MgCN2 (P63/mmc), -1.2% uniaxial strain along [1-100] by DFT-PBEsol → calculated E_gap 3.46 eV
ZrMo2Se8 (No. 12) by mTASK → calculated E_gap 0.00 eV
SrVO2 (No. 166) by HSEsol (remark: not the ground state) → calculated E_gap 1.32 eV
Cu2InAlO4 (C2/m) by mBJ → calculated E_gap 1.23 eV
InAlSb2 (P-4m2), +1.6% biaxial strain in the (001) plane, other dimensions held by DFT-PBEsol → calculated E_gap 0.27 eV
ZrInSe (No. 129) by SCAN → calculated E_gap 0.00 eV
BaSrAuAs (No. 216), in the BaSrAuSb lattice by r2SCAN+rVV10 → calculated E_gap 0.82 eV
RbTe (No. 55) by GLLB-SC → calculated E_gap 1.87 eV
CsSbSTe (No. 160) by WC → calculated E_gap 0.87 eV
MgWPt2 (No. 123) by HISS → calculated E_gap 0.00 eV
MgZn4SSe4 (No. 119), uniaxial [001] strain of -2% by optB88-vdW → calculated E_gap 1.44 eV
HfMoWC2 (No. 160) by LAK → calculated E_gap 0.00 eV
titanium orthosilicate (No. 186) by DFT-PBEsol → calculated E_gap 4.13 eV
RuCoAl (No. 63), +1.6% (001) biaxial strain by DFT-HSE06 → calculated E_gap 0.00 eV
SrCaS2 (R-3m), +3% biaxial strain in the (10-10) plane by DD-RSH-CAM → calculated E_gap 4.02 eV
BaScPd2Ga2 (No. 164), in the BaYPd2Ga2 lattice by r2SCAN+SOC → calculated E_gap 0.00 eV
GaBP2 (No. 160), +3% (0001) biaxial strain by r2SCAN+D3(BJ) → calculated E_gap 1.05 eV
hcp lutecium by DFT-HSE06 → calculated E_gap 0.00 eV [measured: band gap 0 eV (a metal, no gap)]
calcium metavanadate (No. 12), uniaxial [001] strain of -1% by DFT (LDA) → calculated E_gap 2.73 eV
LaCuOS (P4/nmm), at 5 GPa by DFT-r2SCAN → calculated E_gap 1.89 eV [measured: LaCuOS (P4/nmm) at ambient pressure: band gap 3.1 eV]
disodium disulfide (No. 2) by AM05 → calculated E_gap 1.82 eV
Ba2ZnCdSn2 (No. 12) by SOGGA → calculated E_gap 0.00 eV
Li3TaSe4 (No. 215) by DD-RSH-CAM → calculated E_gap 4.72 eV
NaYSeTe (No. 24), -0.8% (001) biaxial strain by HSEsol → calculated E_gap 3.09 eV